DFT results

compound  space group  case  experiment  theory  result
tetragonal SbTe4  P4/mcc  (001)-plane biaxial strain: -2.25%, cell clamped out of plane  -  DFT (PBE)  mean in-plane stress, positive in tension -2.422 GPa
rhombohedral Mo3Sb2  R-3m  at 3 GPa  -  r2SCAN meta-GGA  lattice constant a 5.749 Å; lattice constant c 20.09 Å; density 9.206 g/cm³; mean distance to the nearest neighbour 2.743 Å; shortest distance from Mo to its first shell of neighbours 2.684 Å; longest distance from Mo to its first shell of neighbours 3.028 Å
hexagonal ordered In0.5Ga0.5S  P6_3mc  -  -  rVV10  hole mass (harmonic mean over directions) 0.217 m_e; shear modulus (Hill average) 17.26 GPa; Young's modulus (Hill average) 44.01 GPa; elastic constant C11 83.03 GPa; elastic constant C12 25.86 GPa
monoclinic indium(III) sulfide  Cc  -  In2S3 (beta, tetragonal, I41/amd): band gap 2.0 eV (single crystal, optical absorption)  HSE06 hybrid DFT  calculated band gap 2.66 eV